crystal; symmetry; system; functional; remark; result; experimental value
hexagonal close-packed Li; -; -; r²SCAN+D3(BJ); -; "density of states within about 0.2 eV of the Fermi level 0.449 states/eV per atom; mean Fermi velocity 8.443 10⁵ m/s"; -
YRu2Si2; No. 139; -; PBEsol; -; lowest optical phonon at the zone centre (negative if imaginary) 142.3 cm⁻¹; -
ZnSiP2; No. 122; keeping the ZnGeP2 lattice; CHGNet 0.3.0 (machine-learned potential); -; "shear modulus (Hill average) 10.32 GPa; Young's modulus (Hill average) 28.37 GPa; elastic constant C11 53.47 GPa; elastic constant C12 35.67 GPa; elastic constant C13 31.11 GPa; elastic constant C33 41.25 GPa"; -
cubic CaTiO3; Pm-3m; started as Pm-3m; r2SCAN; -; energy relative to the Cmcm structure 51.39 meV/atom; -
Sc5GaN6; No. 12; -; r2SCAN; -; computed band gap 0.7 eV; -
K2NiF4-type Sr2MnO4; -; (001)-plane biaxial strain: -0.8%; CHGNet 0.3.0 (machine-learned potential); -; volume 13 Å³/atom; unstrained Sr2MnO4 (I4/mmm): volume = 12.80 Å³/atom (diffraction)
TiTaGe2Si2; No. 22; -0.75% [100] uniaxial strain; LDA; -; density of states within about 0.2 eV of the Fermi level 0.294 states/eV per atom; -
Y2InGa3N6; No. 157; -; PBEsol; -; computed smallest direct gap 1.253 eV; -
AuCuSn2; No. 156; -; PBEsol; -; volume 21 Å³/atom; -
NbW; No. 166; -; PBE; -; formation energy 0.4 eV/atom; -
NbTe4; P4/mcc; -; PET-OMAD-S (machine-learned potential); -; volume 29 Å³/atom; volume = 28.88 Å³/atom (diffraction)
SnSiGe2O8; No. 12; C2/m ordered phase, 67% dissimilar pairs; PBE; -; computed band gap 1.5 eV; -
Mo3CrN4; No. 12; +1% [0001] uniaxial strain; PBEsol; -; "longest distance from Mo to its first shell of neighbours 2.163 Å; mean transverse strain -0.298 %"; -
InWO3; No. 221; +1.5% [001] uniaxial strain; PBEsol; doubtful; density of states within about 0.2 eV of the Fermi level 0.242 states/eV per atom; -
SnSi3Ge4; P3m1; -; GFN1-xTB (tight binding); -; volume 24 Å³/atom; -
LaAgHf2O6; No. 123; keeping the LaAgTi2O6 lattice; PBE; -; "mean distance to the nearest neighbour 2.104 Å; mean distance from the Hf site to its 6 nearest neighbours 1.974 Å"; -
SnGeSSe; -; freestanding sheet, +2% in-plane biaxial strain; PW91; doubtful; electron affinity 3.9 eV; -
NiBr2; No. 166; -; HSE06; -; net magnetic moment 0.7 μB/atom; -
BaSrHf2O6; P4/mmm; -; GLLB-SC; -; mean electron effective mass 0.55 m_e; -
PbCdHgSn2S5; No. 107; -; PET-OMAD-S (machine-learned potential); -; formation energy -0.4 eV/atom; -
Sb2Te3; -; freestanding sheet, -3% in-plane biaxial strain; PBE+D3(BJ); -; "energy relative to the unstrained cell 15.57 meV/atom; mean in-plane stress, positive in tension -2.715 N/m"; -
MoZrSe4; -; freestanding sheet; PW91; doubtful: it includes the strain energy of another functional's geometry; formation energy -0.9 eV/atom; -
NbOI2; C2; -2% uniaxial strain along [001]; MACE-MPA-0+D3(BJ) (machine-learned potential); without LO-TO splitting; highest zone-center phonon frequency 475 cm-1; unstrained NbOI2 (C2): highest zone-centre phonon = 612 cm⁻¹ (Raman)
Mn6O; P-31m; +1% uniaxial strain along [0001]; CHGNet 0.3.0 (machine-learned potential); doubtful: it relaxed to a cell whose proportions differ from the given one's by over 8%; "energy relative to the unstrained cell 0.763 meV/atom; uniaxial stress, positive in tension 2.374 GPa"; -